Calculated properties

Q: What does DFT-PBEsol give for BaAl2Ga2O7 in P6_3/m, hexagonal (pressure: 4.5 GPa)?
A: The volume is 11.9 Å³/atom.

Q: What does DFT-r2SCAN give for cubic Ba2BiTaO6 (pressure: 5 GPa)?
A: The volume is 15.4 Å³/atom.

Task: estimate the DFT-HSE06 result for Ba3CaTe4 in P4/mmm, tetragonal.
Answer: volume 41.1 Å³/atom

Q: What does SCAN give for tetragonal CaTiO3 in I4/mcm (-1.5% uniaxial strain along [001])?
A: The volume is 11.1 Å³/atom.
Measurements on unstrained CaTiO3 (I4/mcm) find a volume of 11.76 Å³/atom (298 K, diffraction).

Q: What does MACE-MPA-0 (machine-learned potential) give for Co3Ag2Cu2 in C2/m, monoclinic?
A: The volume is 13.5 Å³/atom.

Q: What does DFT-PBEsol give for MnOF in P4_12_12, tetragonal (remark: not the ground state)?
A: The volume is 10.6 Å³/atom.

Q: What does PET-OMAD-S (machine-learned potential) give for Ag2HgSiS3Te in Cm (-1% biaxial strain in the (010) plane)?
A: The volume is 23.2 Å³/atom.

Q: What does r2SCAN+rVV10 give for TaIr in Pnma, orthorhombic?
A: The volume is 16.1 Å³/atom.
In experiments on TaIr (Pmma), the volume is 15.47 Å³/atom (diffraction).